crystal; symmetry; case; theory; remark; result; expt.
Nb4NiSi3; I4/mcm; -; GGA-PBE; -; "lattice parameter a 9.917 Å; unit-cell edge length c 4.940 Å"; -
SrCaZr2O6; Imm2; at 10 GPa; DFT-LDA; -; "maximum first-shell O–neighbour separation r_max 2.262 Å; relative change in volume ΔV/V_0 -5.088 %"; -
CuTaS3; Pnma; ε_biax = -1% in the (001) plane; r²SCAN0; doubtful: the step to a band edge, which was taken from another method's bands, may not hold here; theoretical energy gap 1.93 eV; unstrained CuTaS3 (Pnma): band gap = 1.24 eV (photoluminescence)
ZrNbCrN3; Imm2; ε_biax = -2.25% in the (001) plane; GGA-PBEsol; -; "lattice parameter a 3.005 Å; cell length b 4.298 Å; unit-cell edge length c 9.367 Å; calculated density 7.636 g/cm^3; average nearest-neighbour interatomic distance 2.104 Å; minimum first-shell coordination distance d_min of Nb 2.121 Å"; -
PbVGe2; P3m1; on the lattice of PbSiGe2; r2SCAN meta-GGA; doubtful; theoretical energy gap 0.00 eV; -
Co2SeS; P-6m2; -; GGA-PBEsol; -; "mean density of states in a window of roughly ±0.2 eV centred on E_F 0.858 states/eV per atom; average v_F 2.770 10⁵ m/s; G_Hill 34.26 GPa; Young's modulus E in the Hill approximation 96.29 GPa; C11 239.0 GPa; C12 128.8 GPa"; -
LaZnSn; Ima2; -1.6% uniaxial strain along [010]; revPBE; -; mean density of states in a window of roughly ±0.2 eV centred on E_F 0.619 states/eV per atom; -
TaNb2N3; Cm; -0.75% uniaxial strain along [010]; PET-MAD-S 1.6 (machine-learned potential); -; atomic volume 10.8 Å³/atom; -
HfTi3Si2Ge2; Pm; ε_biax = -1.5% in the (001) plane; GGA-PBEsol; -; atomic volume 15.4 Å³/atom; -
AlBSb2; Amm2; -; DFT-LDA; -; formation energy 0.66 eV atom⁻¹; -
InB3N4; Pmm2; -; DFT-LDA; doubtful: it includes the strain energy of another functional's geometry; formation energy -0.49 eV atom⁻¹; -
cubic potassium fluorosilicate; Fm-3m; ε_biax = +3% in the (001) plane; DFT-LDA; -; "strain-induced change in total energy 4.191 meV/atom; average in-plane stress (tensile positive) 1.688 GPa"; -
LaScInN3; Imm2; in the YScInN3 lattice; GGA-PBEsol; doubtful; "one-third of the trace of the high-frequency dielectric tensor 10.55; static refractive index n(0) averaged over directions 3.248"; -
HgInGaTe4; I-4; -; GGA-PBE; -; formation energy -0.30 eV atom⁻¹; -
Gd3CeO4; Amm2; at 15 GPa; r2SCAN meta-GGA; -; "density of states at the Fermi level 0.530 states/eV per atom; spin polarisation near the Fermi level 66.46 %; highest spin moment of any atom 6.979 Bohr magnetons"; -
SrNbAsO6; P312; -; GGA-PBE; -; theoretical lowest direct bandgap 2.331 eV; -